Q: What does DFT-LDA give for ScTiFe2 (space group P4/mmm) (remark: doubtful: it includes the strain energy of another functional's geometry)?
A: The ΔEf is -0.32 eV/atom.

Q: What does HSE06 hybrid DFT give for K₂S₄SrZn₂ (space group C2/m)?
A: The computed smallest direct gap is 3.390 eV.

Q: What does r2SCAN+D3(BJ) give for Zr2TiWS8 (space group P-3m1)?
A: The mean atomic volume is 20.5 A^3/atom.

Task: estimate the MACE-MPA-0 (machine-learned potential) result for HfV4CN4 (space group R3m) (remark: without LO-TO splitting).
Answer: highest optical phonon frequency at Γ 547 cm-1

Task: estimate the AM05 result for Pd2AuCuSn4 (space group P-3m1).
Answer: ΔEf -0.36 eV/atom

Q: What does PET-OMAD-S (machine-learned potential) give for ordered Sn₀.₅Si₂.₅C (space group Pmm2)?
A: The mean atomic volume is 14.5 A^3/atom.

Q: What does DFT (PBEsol) give for epsilon-iron monosilicide (space group P2₁3)?
A: The G_VRH is 150.3 GPa, the Hill Young's modulus EH is 372.8 GPa, the c11 is 416.5 GPa, the c12 is 150.4 GPa, the c44 is 163.0 GPa and the Poisson's ratio (Voigt–Reuss–Hill average) is 0.240.
Measurements on it find a shear modulus of 116.5 GPa (ultrasonic interferometry with synchrotron X-rays), a Young's modulus of 310 GPa, a C11 of 316.7 GPa (single crystal, 300 K), a C12 of 112.9 GPa (single crystal, 292.8 K, ultrasonic pulse-echo) and a C44 of 125.2 GPa (single crystal, 300 K).

Q: What does v2-sregTM give for MgIn2Te4 (space group Ama2)?
A: The me* is 0.15 m0.

Q: What does rVV10 give for monoclinic benzene (C₆H₆) (pressurized to 3 GPa)?
A: The me* is 1.09 m0.

Task: estimate the r2SCAN meta-GGA result for Ca₂CoO₆Os (space group I4/m) (remark: without LO-TO splitting).
Answer: highest optical phonon frequency at Γ 728 cm-1

Task: estimate the DFT-LDA result for Ni₃V (space group P6₃/mmc) (remark: without LO-TO splitting).
Answer: highest optical phonon frequency at Γ 316 cm-1

Task: estimate the DFT (PBEsol) result for AgCrPt₂ (space group P4/mmm).
Answer: density of electronic states g(E) within roughly 0.4 eV on either side of the Fermi level 0.640 states/eV per atom, G_VRH 91.83 GPa, Hill Young's modulus EH 239.6 GPa, maximum spin magnetic moment on a single atom 2.029 μ_B, Poisson's ratio (Voigt–Reuss–Hill average) 0.305 and polycrystalline longitudinal elastic wave velocity vl 4.569 km s⁻¹

Task: estimate the DFT (PBEsol) result for PtZn₈ (space group I4/mmm) (+2% (001) biaxial strain, out-of-plane dimension fixed).
Answer: density of electronic states g(E) within roughly 0.2 eV on either side of the Fermi level 0.279 states/eV per atom and mean in-plane normal stress in the tension-positive convention 4.059 GPa

Task: estimate the rigid-ion Morse (force field) result for Sr3CaO4 (space group Cmmm) (remark: without LO-TO splitting).
Answer: highest optical phonon frequency at Γ 503 cm-1

Q: What does r2SCAN meta-GGA give for 8H-carborundum (space group P6₃mc) (-2.4% (112̄0) biaxial strain, out-of-plane dimension fixed)?
A: The me* is 0.37 m0.
Experimentally, unstrained SiC (alpha, wurtzite, P63mc) has an electron mass of 0.6 m_e (300 K).

Q: What does r2SCAN meta-GGA give for GeMg₆O₈ (space group Fm3̄m) (+1.6% (001) biaxial strain, out-of-plane dimension fixed) (remark: doubtful: two programs disagree under PBEsol)?
A: The hole effective mass mh* harmonically averaged over directions is 1.245 m0.

Task: estimate the r2SCAN meta-GGA result for Ba₂CdIn₆ (space group P3̄m1).
Answer: ΔEf -0.46 eV/atom

Q: What does r2SCAN+rVV10 give for Cr₅Fe₃Mn₃Si₅ (space group R3m) (remark: doubtful)?
A: The magnetic moment per atom is 1.05 μB per atom.

Task: estimate the DFT (PBEsol) result for MoAs (space group P63/mmc).
Answer: ΔEf -0.25 eV/atom

Q: What does PET-OMat-S (machine-learned potential) give for CoMoNbTi (space group Imm2)?
A: The G_VRH is 55.07 GPa, the Hill Young's modulus EH is 149.2 GPa, the Poisson's ratio (Voigt–Reuss–Hill average) is 0.355, the polycrystalline longitudinal elastic wave velocity vl is 5.527 km s⁻¹, the aggregate shear-wave velocity VS is 2.621 km s⁻¹ and the Debye temperature from elastic constants is 353.6 K.

Task: estimate the r2SCAN meta-GGA result for PdAg2CuSn2 (space group Immm).
Answer: density of electronic states g(E) within roughly 0.2 eV on either side of the Fermi level 0.344 states/eV per atom

Task: estimate the HSE06 hybrid DFT result for NpBi2 (space group Cmce).
Answer: density of electronic states g(E) within roughly 0.4 eV on either side of the Fermi level 0.387 states/eV per atom, degree of spin polarisation around EF 15.94 % and maximum spin magnetic moment on a single atom 3.813 μ_B

Task: estimate the rSCAN result for W2S3 (space group P21/m) (+1% biaxial strain in the (001) plane).
Answer: density of electronic states g(E) within roughly 0.2 eV on either side of the Fermi level 0.288 states/eV per atom

Q: What does DFT (PBEsol) give for FeMnNbZr (space group F4̄3m)?
A: The bulk modulus B0 is 205 GPa.

Task: estimate the r2SCAN meta-GGA result for LuTe (space group P-6m2).
Answer: mass per unit volume 9.090 g cm⁻³, average distance from each atom to its closest neighbor 3.049 Å, a 4.011 Å, unit cell dimension c 3.968 Å and mean distance d_avg of the 6 nearest atoms from the Lu site 3.049 Å

Q: What does r2SCAN+D3(BJ) give for C₇H₁₁NO₅ (space group P1̄) (uniaxial [010] strain of -2%)?
A: The maximum distance from C to its first-shell neighbors is 1.400 Å and the average Poisson strain is 0.744 %.

Task: estimate the DFT (PBEsol) result for Mg6Te5Se (space group C2/m) (-2.4% uniaxial strain along [010]) (remark: doubtful).
Answer: me* 0.22 m0

Q: What does r2SCAN meta-GGA give for RbScTe₂ (space group P6₃/mmc)?
A: The Debye temperature from elastic constants is 207.2 K.

Task: estimate the PET-OMat-S (machine-learned potential) result for MoPdVW (space group P4mm) (ordering with P4mm symmetry, 43% of pairs unlike).
Answer: mean atomic volume 15.2 A^3/atom

Q: What does LAK give for Ba₂O₆TaTi (space group Fm3̄m)?
A: The density of electronic states g(E) within roughly 0.2 eV on either side of the Fermi level is 0.237 states/eV per atom.

Q: What does HSE06 hybrid DFT give for Cu3N (space group Pm-3m) (+1.6% biaxial strain in the (110) plane)?
A: The computed energy band gap is 0.86 eV.
In experiments on unstrained Cu3N (Pm-3m), the band gap is 1.75 eV.

Q: What does TASK give for Pt₃SnTe₈ (space group P2/m)?
A: The computed energy band gap is 0.00 eV.